First-principles data

DFT-r2SCAN run on YP3O9 (yttrium metaphosphate) (space group P21/m) finished: calculated least direct gap = 6.63 eV
DFT-r2SCAN run on La2CuS4 (lanthanum copper sulfide) (space group P21/c) finished: calculated least direct gap = 1.83 eV
DFT-r2SCAN run on Ce3CI5 (space group P-1) finished: calculated least direct gap = 0.20 eV, calculated band gap with spin-orbit coupling = 0.17 eV
DFT-r2SCAN run on Ba3GeO5 (space group P4/ncc) finished: calculated least direct gap = 3.78 eV
r2SCAN+rVV10 run on C12H12Eu2O16 (space group P-1) finished: calculated least direct gap = 0.57 eV
DFT-HSE06 run on PdS0.5Se0.5 (space group P42/m), random-alloy phase finished: calculated least direct gap = 0.87 eV
DFT-r2SCAN run on Ba3Lu4O9 (space group R3) finished: calculated least direct gap = 3.95 eV [experiment: band gap 5.64 eV (powder, diffuse reflectance)]
DFT-r2SCAN run on Ca2TiO4 (space group Pnma) finished: calculated least direct gap = 4.92 eV